DFT results

[HSEsol] Ba2LuO3F (space group P4/nmm): theoretical band gap Eg = 4.74 eV
[GGA-PBE] MnSeO4 (space group Cmcm, No. 63): average volume per atom = 13.7 Å^3/atom [measured: MnSeO4 (Pnma): volume 13.39 Å³/atom (diffraction)]